First-principles data

| formula | space group | system | theory | remark | result | expt. |
|---|---|---|---|---|---|---|
| C5Si3 | P3m1, No. 156 | - | PBEsol | - | density 3.305 g/cm³; mean distance to the nearest neighbour 1.732 Å; lattice constant a 2.648 Å; lattice constant c 11.94 Å; mean distance from the C site to its 4 nearest neighbours 1.640 Å | - |
| Mg-Mn-Sn compound MgMn6Sn6 | P6/mmm, No. 191 | in the ferromagnetic phase | PBE | - | net magnetic moment 1.02 μB per atom | - |
| gallium oxide (Ga3O4) | Fd-3m, No. 227 | +1.6% [001] uniaxial strain | r2SCAN | - | density of states within about 0.4 eV of the Fermi level 0.204 states/eV per atom; energy relative to the unstrained cell 1.201 meV/atom; uniaxial stress, positive in tension 2.208 GPa | - |
| hcp Ir | P63/mmc | - | PBEsol | doubtful | mean Fermi velocity 5.381 10⁵ m/s | - |
| Ta2Nb2CN3 | P3m1 | - | PBEsol | doubtful: it includes the strain energy of another functional's geometry | formation energy -1.18 eV per atom | - |
| Rh-Ni-Cu-Al compound Rh2NiCu2Al5 | C2/m, No. 12 | +1.6% [010] uniaxial strain | PBEsol | - | lattice constant a 11.53 Å; lattice constant b 4.072 Å; lattice constant c 6.957 Å; density 6.323 g/cm³; mean distance to the nearest neighbour 2.461 Å; shortest distance from Rh to its first shell of neighbours 2.531 Å | - |
| tantalum niobium oxide (TaNbO5) | Pmmm, No. 47 | - | PBE | doubtful: it includes the strain energy of another functional's geometry | energy relative to the P2/m order -0.107 meV/atom | - |
| indium sulfide | R-3m, No. 166 | - | LDA | - | volume 21.2 Å³ per atom | In2S3 (R-3c): volume = 21.83 Å³/atom (diffraction) |